Pt2Si in I4/mmm
functional: PBEsol
energy of formation: -0.75 eV/atom
expt.: formation enthalpy -190 kJ/mol, or -0.64 eV/atom (298.15 K, calorimetry)

Hg2Zn3S4Se in Imm2
functional: PET-OMat-S (machine-learned potential)
energy of formation: -0.51 eV/atom

Rb2PdAsP in P21/m
functional: optB88-vdW
remark: doubtful: it includes the strain energy of another functional's geometry
energy of formation: -0.56 eV/atom

LaRh2GaGe in I4mm
functional: PET-OMAD-S (machine-learned potential)
energy of formation: -0.88 eV/atom

NbRh2Zn intermetallic in I4/mmm
functional: PET-OMat-S (machine-learned potential)
energy of formation: -0.51 eV/atom

palladium tin selenide (PdSnSe2) in R-3m
functional: WC
energy of formation: -0.33 eV/atom

Mg2Hg3STe4 in R3m
functional: vdW-DF-cx
remark: doubtful: it includes the strain energy of another functional's geometry
energy of formation: -0.37 eV/atom

Y3PdZn3Si2 in P-62m
functional: r²SCAN
energy of formation: -0.76 eV/atom

Au3AsS4 in Pmn21
functional: PBEsol
energy of formation: 0.02 eV/atom

calcium rhodium oxide (CaRh2O6) in P-31m
functional: rev-vdW-DF2
energy of formation: -1.38 eV/atom

Hf2Zr2CN3 in P4/mmm
functional: SevenNet-0 (machine-learned potential)
energy of formation: -1.59 eV/atom

In2Ga2BAs5 in I-4m2
functional: r²SCAN
energy of formation: -0.18 eV/atom